Formula, Symmetry, Case, experiment, Theory, Remark, Result
TaSe5, "Cmcm, #63", -1% (100) biaxial strain, -, rVV10, -, atomic volume 25 Å³ per atom
Cr3Si, Fm-3m, -, Cr3Si (Pm-3n): volume 11.81 Å³/atom (diffraction), r2SCAN, doubtful, atomic volume 12 Å³ per atom
MnFe5Ga4, "P4/mmm, #123", -, -, PBEsol, without LO-TO splitting, ω_max(Γ) 292 cm⁻¹
Li2HgBr4, "I-4, #82", -, -, HSE06, -, E − E(I-42m ordering) 0.451 meV atom⁻¹